ClF2Gd2O3Y (space group No. 164) by r²SCAN+rVV10 => formation energy -3.9 eV per atom
CaTeO4 (space group P2/c), neutral O vacancy, O-rich by DFT (r2SCAN) => formation energy 1.9 eV
(110) Rb2Se2Zn surface (space group No. 72) by r²SCAN+rVV10 => surface energy 0.3 J/m²
pyrochlore In2O7Pt2 by r²SCAN+U => volume 11 Å³ per atom
Ca3SiO (space group P63/mmc) by hybrid DFT (HSE06) => calculated band gap 1.2 eV [measured: Ca3SiO (Pnma): band gap 0.87 eV (powder, diffuse reflectance)]
Pd21Rh3Y8 (space group No. 123) by DFT (r2SCAN) => density 9.89 g/cm³, energy above competing phases 33 meV/atom, cohesive energy 5.05 eV/atom, states at Fermi level 0.48 per eV per atom
LaCo2Al3 (space group Cmcm), (100) surface by RPBE => adsorption energy of N by RPBE -2.00 eV
CuGeO3 (space group C2/m) by r²SCAN+U+rVV10 => calculated least direct gap 2.47 eV [measured: CuGeO3 (dehydrated dioptase type, R-3): band gap 3.47 eV (powder, 300 K, UV-VIS reflectance)]